Computed values

TaH2 in Fm-3m by TM -> formation energy from the elements -0.12 eV/atom
RbKCa2Sb2 in P4mm, neutral Rb vacancy, 24-atom cell by LAK -> calculated largest eigenvalue gap in the neighborhood of the Fermi level 1.651 eV, calculated HOMO-LUMO energy gap ΔEHL 0.018 eV
Ga8P3As3Sb2 in Amm2, neutral As vacancy (site 1 of 2), 32-atom cell, from the pure elements by DFT-r2SCAN -> E_f 3.07 eV
Pb7GaSn in P312 by optB86b-vdW (remark: doubtful) -> energy of mixing ΔE_mix (reference states: Pb7Sn2 and Pb7Ga2, both in space group P-31m) -9.002 meV atom⁻¹
(110)-oriented η-Mn3N2 surface, 5.9 Å thick film by DFT-r2SCAN (remark: not the ground state) -> DOS near EF (about ±0.2 eV) 0.540 states/eV per atom, spin polarization ratio near the Fermi energy 11.01 %, largest atomic spin magnetic moment 3.558 μ_B
SrPbZn2O2S2 in P3m1, sheet, 1 ML by DFT (LDA) -> hole effective mass (harmonic mean over directions) 0.376 m_e
Cs2RbOCl in Cmcm, F substituting for O, 1 in 6 by DFT-HSE06 -> calculated largest eigenvalue gap in the neighborhood of the Fermi level 1.739 eV, largest atomic spin magnetic moment 0.006 μ_B
Ta2Si in I4/mcm, iron atom occupying a silicon lattice site (Fe(Si)), sublattice concentration 1/8 by DFT-HSE06 (remark: doubtful: it includes the strain energy of another functional's geometry) -> substitutional energy 2.17 eV
(100)-oriented Au2Ag surface in Cmcm, 8.2 Å thick film by DFT-HSE06 (remark: doubtful: it includes the strain energy of another functional's geometry) -> surface energy γ 0.93 J/m²
ScZr8, (10-10) film, ~7 Å slab cut parallel to {11-20} of the hexagonal parent structure, with Ti occupying the outermost Zr sites by mBEEF -> magnetization M 1.17 μB/atom
Cs2PbF2Cl2 in I4/mmm by DFT-r2SCAN -> effective mass of electrons 0.58 m_e
(100)-oriented Na2Tl3Br5 surface in C2/m, 12.7 Å thick film by DFT-HSE06 -> calculated minimum vertical band gap 3.838 eV
(100)-oriented BaPt2GeBi surface in P21/m, 9.5 Å thick film by DFT-r2SCAN -> DOS near EF (about ±0.2 eV) 0.496 states/eV per atom
Fe3RhPd2 in Cmmm, (100) surface, 7.5 Å film by DFT-PBEsol -> WF 4.71 eV
Sc3Hf2N4 in C2/m, (001) surface, 20.2 Å film by DFT-PBEsol -> WF 3.70 eV
GaVO4 in Cmcm, titanium atom occupying a vanadium lattice site (Ti(V)), sublattice concentration 1/6 by DFT-r2SCAN -> lattice parameter a 5.578 angstrom, cell parameter along the b axis 8.228 angstrom, c 6.029 angstrom, mean dopant–neighbour distance over the 4 closest atoms 1.816 angstrom, volumetric strain based on volume per atom 0.663 %
Ga7P3As3Sb in R3m, aluminum atom occupying a gallium lattice site (Al(Ga)) (site 5 of 7), sublattice concentration 1/21 by DFT-r2SCAN -> lattice parameter a 3.988 angstrom, c 68.50 angstrom, mean dopant–neighbour distance over the 4 closest atoms 2.427 angstrom, volumetric strain based on volume per atom 0.035 %
(010)-oriented Sr6S5Se surface in C2/m, 6.4 Å thick film by DFT-r2SCAN -> surface energy γ 1.00 J/m²
LaZnIn in P63mc, lead atom occupying an indium lattice site (Pb(In)), sublattice concentration 1/8 by DFT-PBEsol -> substitutional energy -0.02 eV
WPtAu in P4/nmm, (100) surface, 5.5 Å film by DFT-r2SCAN -> avg. NN distance rNN 2.687 angstrom, z_max − z_min of the slab's atomic positions 4.593 angstrom, separation of the closest pair of atoms 2.597 angstrom
Pt2Pd2Ni5 in C2/m, (001) surface, 11.0 Å film by DFT-PBEsol -> WF 5.29 eV
AuAl in Pnma, zinc atom occupying an aluminum lattice site (Zn(Al)), dopant: Zn, 25% by N12 -> DOS near EF (about ±0.4 eV) 0.241 states/eV per atom
Mg2Si in Fm-3m, chlorine atom occupying a silicon lattice site (Cl(Si)), sublattice concentration 1/16 by MS-PBEl (remark: doubtful: it includes the strain energy of another functional's geometry) -> substitutional energy 0.35 eV
M-YTaO4, germanium atom occupying a tantalum lattice site (Ge(Ta)), sublattice concentration 1/4 by DD-r2SCANH -> cell spin magnetic moment 1 μ_B, largest atomic spin magnetic moment 0.282 μ_B
CuF3 in Im-3, neutral copper self-interstitial (Cu(i)), supercell size: 32 atoms by HSEsol -> DOS near EF (about ±0.4 eV) 0.318 states/eV per atom
CoPtNi3 in I4mm, (110) surface, 3.6 Å film by DFT-PBEsol -> surface energy γ 2.49 J/m²
FePd6Zn5 in C2/m by optB88-vdW -> magnetization M 0.28 μB/atom
monoclinic ZrO2 in P21/c, antimony atom occupying a zirconium lattice site (Sb(Zr)), sublattice concentration 1/16 by HSEsol -> calculated largest eigenvalue gap in the neighborhood of the Fermi level 2.510 eV, calculated HOMO-LUMO energy gap ΔEHL 1.140 eV, cell spin magnetic moment 1 μ_B, largest atomic spin magnetic moment 0.199 μ_B; vs expt.: undoped ZrO2 (P21/c): band gap 5.5 eV
(10-10)-oriented Sc2BiSe surface in R-3m, 5.7 Å thick film by r2SCAN+D3(BJ) -> DOS near EF (about ±0.2 eV) 0.586 states/eV per atom
B4 ZnO by LAK -> calculated largest eigenvalue gap in the neighborhood of the Fermi level 1.467 eV, calculated HOMO-LUMO energy gap ΔEHL 1.467 eV; vs expt.: band gap 3.4 eV (298 K)
(110)-oriented Zr2Ni2GeSb surface in I-42d, 8.4 Å thick film by HISS -> calculated VBM–CBM gap 0.00 eV
(100)-oriented U2Ru2Sn surface in P4/mbm, 11.2 Å thick film by DFT-PBEsol -> surface energy γ 1.88 J/m²